| formula | space group | system | theory | remark | result | expt. |
|---|---|---|---|---|---|---|
| Sn<sub>4</sub>C<sub>3</sub>Ge | R3m | (11-20) face, t<sub>film</sub> = 9.4 Å | r2SCAN | doubtful | density of states N(E) averaged over approximately E<sub>F</sub> ± 0.2 eV 0.121 states/eV per atom | - |
| CSi<sub>3</sub> | P3m1 | (11-20) face, t<sub>film</sub> = 10.1 Å | r2SCAN | - | density of states N(E) averaged over approximately E<sub>F</sub> ± 0.2 eV 0.106 states/eV per atom | - |
| AuCuAl<sub>2</sub> | P2<sub>1</sub>/m | (1 0 0) face, t<sub>film</sub> = 18.6 Å | PBEsol | - | density of states N(E) averaged over approximately E<sub>F</sub> ± 0.2 eV 0.250 states/eV per atom | - |
| MnP-type iridium monosilicide | Pnma | (1 0 0) face, t<sub>film</sub> = 8.4 Å | PBEsol | - | density of states N(E) averaged over approximately E<sub>F</sub> ± 0.2 eV 0.652 states/eV per atom | - |
| In (indium) | Cmce | (0 0 1) face, t<sub>film</sub> = 10.1 Å | PBE | doubtful | density of states N(E) averaged over approximately E<sub>F</sub> ± 0.2 eV 0.471 states/eV per atom | - |
| NiFe | - | slab model of the (001) surface, thickness ≈ 9 Å, indexed as {110} in the underlying cubic cell, Cu substituted for the outermost Fe | PBE | - | density of states N(E) averaged over approximately E<sub>F</sub> ± 0.2 eV 1.030 states/eV per atom; spin polarization near the Fermi level -66.93 %; maximum local spin moment 2.773 μB | - |
| ordered CdS<sub>0.6</sub>Se<sub>0.4</sub> | R-3m | (11-20) face, t<sub>film</sub> = 5.9 Å | PBE | - | density of states N(E) averaged over approximately E<sub>F</sub> ± 0.2 eV 0.380 states/eV per atom | - |
| MoAl<sub>12</sub> | Im-3 | (0 0 1) face, t<sub>film</sub> = 11.4 Å | PBE | - | density of states N(E) averaged over approximately E<sub>F</sub> ± 0.2 eV 0.452 states/eV per atom | - |
| CaMnBi<sub>2</sub> | P4/nmm | - | PBEsol | not the ground state | density of states N(E) averaged over approximately E<sub>F</sub> ± 0.2 eV 0.641 states/eV per atom; spin polarization near the Fermi level -10.58 %; maximum local spin moment 3.548 μB | ordered moment = 3.68 μB (single crystal, for Mn, 50 K, single-crystal neutron diffraction) |
| rock-salt VC | Fm-3m | (001) surface, 6.2 Å film | r2SCAN | - | density of states N(E) averaged over approximately E<sub>F</sub> ± 0.2 eV 0.555 states/eV per atom | - |
| AgAl | R-3m | (10-10) surface, 6.7 Å film | RPBE | - | density of states N(E) averaged over approximately E<sub>F</sub> ± 0.2 eV 0.309 states/eV per atom | - |
| hcp lutetium | - | (0001) face, t<sub>film</sub> = 10.7 Å | PBEsol | - | density of states N(E) averaged over approximately E<sub>F</sub> ± 0.2 eV 2.181 states/eV per atom | - |